According to PBEsol, ordered Si$_{0.4}$Ge$_{0.6}$ (R3m) has an atomic volume of 21.5 Å³ per atom. At the r2SCAN level, CaLa$_{2}$HfO$_{6}$ (R-3) shows an atomic volume of 14.7 Å³ per atom. In experiments on unstrained SiC (P3m1), the volume is 10.34 Å³/atom (diffraction). According to PET-OMAD-S (machine-learned potential), 15R-carborundum (under uniaxial strain of -1.6% in the [1-100] direction) has an atomic volume of 10.2 Å³ per atom. According to PBE+U, Eu3Nd4Hg3 (P63mc) has an atomic volume of 34.4 Å³ per atom. According to PBEsol, ordered Hf$_{0.25}$Zr$_{0.25}$Ti$_{0.5}$NbGe (Amm2) (under uniaxial strain of +2% in the [100] direction) has an atomic volume of 17.5 Å³ per atom. At the PBEsol level, Ru$_{7}$Co (Fm-3m) ((001) in-plane biaxial strain of +0.8%) shows an atomic volume of 13.1 Å³ per atom. At the MACE-MPA-0 (machine-learned potential) level, Ni$_{2}$Cu$_{3}$ (Immm) ((100) in-plane biaxial strain of +1%) shows an atomic volume of 11.6 Å³ per atom. According to rev-vdW-DF2, TeI4 (I41/amd) (+1.2% biaxial strain in the (001) plane) has an atomic volume of 42.3 Å³ per atom.